Computed values

According to PET-OMat-S (machine-learned potential), TiTaAl2 (space group P2/m) (remark: without LO-TO splitting) has a top optical phonon of 320 cm-1.

At the SevenNet-0 (machine-learned potential) level, CaCdMg2Te4 (space group Cm, #8) (remark: without LO-TO splitting) shows a top optical phonon of 241 cm-1.

According to SevenNet-l3i5 (machine-learned potential), lanthanum aluminum oxide (LaAlO3) (space group P3m1, #156) (remark: without LO-TO splitting) has a top optical phonon of 729 cm-1.

At the PET-MAD-S 1.6 (machine-learned potential) level, ordered PbGe0.75Sn0.25 (space group R3m, #160) (remark: without LO-TO splitting) shows a top optical phonon of 206 cm-1.

According to DFT-PBEsol, VCa2N3 (space group C2/c, #15) (at 6 GPa) (remark: without LO-TO splitting) has a top optical phonon of 972 cm-1.

According to DFT-PBEsol, hafnium dioxide (HfO2) (space group Pca2_1, #29) (+0.8% biaxial strain in the (010) plane) (remark: without LO-TO splitting) has a top optical phonon of 734 cm-1. Experiment gives unstrained HfO2 (P21/c) a highest zone-centre phonon of 773 cm⁻¹ (Raman scattering).

According to DFT (LDA), AlCuF2Cl2 (space group P4mm, #99) (remark: doubtful; without LO-TO splitting) has a top optical phonon of 725 cm-1.

At the DFT-PBE level, c-zirconium oxide (at 4 GPa) (remark: without LO-TO splitting) shows a top optical phonon of 562 cm-1. Experiment gives ZrO2 (monoclinic, P21/c) at ambient pressure a highest zone-centre phonon of 753 cm⁻¹ (powder, Raman spectroscopy).

According to DFT (LDA), Ta4GeC3 (space group P-43m, #215) (+0.5% uniaxial strain along [001]) (remark: without LO-TO splitting) has a top optical phonon of 699 cm-1.

According to DFT-PBEsol, PbBi2Ba (space group P4/mmm, #123) (remark: without LO-TO splitting) has a top optical phonon of 117 cm-1.

At the DFT-r2SCAN level, B2PN (space group P-4m2, #115) (remark: without LO-TO splitting) shows a top optical phonon of 920 cm-1.

At the DFT-PBEsol level, zincblende Si0.5Ge0.5 (+2% uniaxial strain along [111], other dimensions held) (remark: without LO-TO splitting) shows a top optical phonon of 404 cm-1. Measurements on Si0.5Ge0.5 (diamond-type random alloy, Fd-3m) find a highest zone-centre phonon of 490 cm⁻¹ (film, 300 K, Raman scattering).

At the PET-MAD-S 1.6+D3(BJ) (machine-learned potential) level, GeSSe (space group P3m1, #156) (remark: without LO-TO splitting) shows a top optical phonon of 364 cm-1.

At the MACE-MPA-0 (machine-learned potential) level, In2PSb (space group R3m) (remark: without LO-TO splitting) shows a top optical phonon of 277 cm-1.

At the MACE-MPA-0 (machine-learned potential) level, K2Sb2TiS6 (space group P-3, #147) (remark: without LO-TO splitting) shows a top optical phonon of 299 cm-1.

According to SevenNet-0 (machine-learned potential), KP2 (space group Fd-3m, #227) (remark: without LO-TO splitting) has a top optical phonon of 208 cm-1.

According to SevenNet-l3i5 (machine-learned potential), Ta3HfO8 (space group Pmmm, #47) (remark: without LO-TO splitting) has a top optical phonon of 620 cm-1.

At the PET-OMat-S (machine-learned potential) level, Al2AgTi (space group R3m, #160) (remark: without LO-TO splitting) shows a top optical phonon of 317 cm-1.

According to DFT-PBEsol, AlGaPAs (space group Pmm2, #25) (-0.8% uniaxial strain along [010]) (remark: without LO-TO splitting) has a top optical phonon of 425 cm-1.

At the DFT (LDA) level, zinc metasilicate (ZnSiO3) (space group C2/m, #12) (remark: without LO-TO splitting) shows a top optical phonon of 936 cm-1.

According to MACE-MPA-0 (machine-learned potential), Ge4S2SeTe (space group I-4m2, #119) (remark: without LO-TO splitting) has a top optical phonon of 178 cm-1.

According to MACE-MPA-0+D3(BJ) (machine-learned potential), HfVO4 (space group P-4m2) (remark: without LO-TO splitting) has a top optical phonon of 650 cm-1.

According to MACE-MPA-0 (machine-learned potential), ZnGeSi2O7 (space group C2, #5) (remark: without LO-TO splitting) has a top optical phonon of 1045 cm-1.

At the r2SCAN+rVV10 level, TiS2 (space group P-3m1) (+3% biaxial strain in the (0001) plane, other dimensions held) (remark: without LO-TO splitting) shows a top optical phonon of 351 cm-1.

According to SevenNet-l3i5+D3(BJ) (machine-learned potential), SnAl2BaO6 (space group R32, #155) (remark: without LO-TO splitting) has a top optical phonon of 771 cm-1.

According to DFT-PBE, β-PbO2 (space group P42/mnm) (-0.8% uniaxial strain along [110]) (remark: without LO-TO splitting) has a top optical phonon of 587 cm-1. Measurements on unstrained PbO2 (P42/mnm) find a highest zone-centre phonon of 653 cm⁻¹ (Raman).

At the PBE+D3 level, CdSr3F8 (space group Pm-3m, #221) (remark: without LO-TO splitting) shows a top optical phonon of 355 cm-1.

According to DFT-PBEsol, AuHf2 (space group I4/mmm, #139) (remark: without LO-TO splitting) has a top optical phonon of 167 cm-1.

According to DFT-r2SCAN, Au3Sn (space group I4/mmm, #139) (remark: without LO-TO splitting) has a top optical phonon of 117 cm-1.

At the DFT-r2SCAN level, Hf2LaKO6 (space group Amm2, #38) (remark: without LO-TO splitting) shows a top optical phonon of 780 cm-1.

At the MACE-MPA-0+D3(BJ) (machine-learned potential) level, InCu2AlO4 (space group P-3m1, #164) (-2.4% biaxial strain in the (0001) plane, other dimensions held) (remark: without LO-TO splitting) shows a top optical phonon of 768 cm-1.

According to SevenNet-l3i5 (machine-learned potential), Ge2ZrSiO6 (space group P4/mmm, #123) (remark: without LO-TO splitting) has a top optical phonon of 892 cm-1.